PBEsol+D3(BJ) gives orthorhombic perovskite CuSeO3 a maximum site-projected spin moment of 0.590 Bohr magnetons. In experiments on CuSeO3 (monoclinic, P21/c), the ordered moment is 0.46 μB (for Cu, 1.5 K, neutron diffraction).
PET-MAD-S 1.6 (machine-learned potential) predicts that monoclinic intermetallic MoWTi4Al6 [Cm, #8] (remark: doubtful: it relaxed to a cell whose proportions differ from the given one's by over 8%) has an average volume per atom of 15.7 Å3/atom.
MS0 predicts that a neutral fluorine vacancy in orthorhombic CaH2F4 [Fddd, #70] (28-atom supercell) has a net spin magnetisation per cell of 1 Bohr magnetons and a maximum site-projected spin moment of 0.339 Bohr magnetons.
PBEsol gives Sc4Hf5ZrCo4 [P1] an average volume per atom of 18.6 Å3/atom.
BEEF-vdW gives a (10-10) slab of hexagonal intermetallic BaGa5 [P6/mmm, #191] (film 7.9 angstroms in thickness) (remark: doubtful: it includes the strain energy of another functional's geometry) a surface energy γ of 0.47 J/m².
r2SCAN predicts that monoclinic indium aluminum selenide (InAlSe3) [Cc, #9] has an E_f of -0.85 eV/atom.
vdW-DF2 gives zirconium substituting for titanium in L21 TiCo2Ga (1 of 8 replaced) (remark: doubtful: it includes the strain energy of another functional's geometry) a substitutional energy of 0.37 eV.
HISS gives a neutral yttrium vacancy in monoclinic NaYCoWO6 [P2_1, #4] (40-atom supercell) (remark: doubtful) a theoretical largest gap near EF of 2.395 eV.
r²SCAN+rVV10 predicts that Ba3LaTi4O12 [P4/mmm] has a density of states within about 0.4 eV of the Fermi energy of 0.196 states/eV per atom.
r2SCAN predicts that tetragonal intermetallic Ir4Pd5 [I4/mmm, #139] has a density of states within about 0.4 eV of the Fermi energy of 1.341 states/eV per atom.
r²SCAN+D3(BJ) predicts that a neutral In vacancy (site 2 of 7) in In7GaSe4S4 [P1] (32-atom cell) (remark: doubtful: the moment doesn't fit the electron count, so bands are partly filled on this k-mesh) has a net spin magnetisation per cell of 0.777 Bohr magnetons and a maximum site-projected spin moment of 0.133 Bohr magnetons.
HSE06 predicts that a (010) slab of monoclinic intermetallic CoPt2Ni3 [Cm, #8] (film 7.9 angstroms in thickness) has an electron work function of 4.46 eV.
r2SCAN predicts that monoclinic cesium potassium sodium arsenide (Cs3KNa2As2) [C2/m, #12] has an average distance d_avg from Na to the 2 nearest atoms of 2.825 angstrom and an average distance d_avg from K to the 2 nearest atoms of 3.334 angstrom.
r2SCAN predicts that a film, in (001) orientation, of sodium titanium oxide (Na2TiO3) (slab thickness of about 8 Å) has a theoretical Eg^dir of 3.929 eV.
HSE06 predicts that monoclinic magnesium hafnium oxide (Mg2HfO4) [C2/m, #12] has an E_f of -3.09 eV/atom.
PBEsol gives tetragonal intermetallic Nb5Cr4Fe [P4/mmm, #123] a density of states within about 0.2 eV of the Fermi energy of 0.750 states/eV per atom, a spin polarisation near the Fermi level of 2.41 % and a maximum site-projected spin moment of 0.695 Bohr magnetons.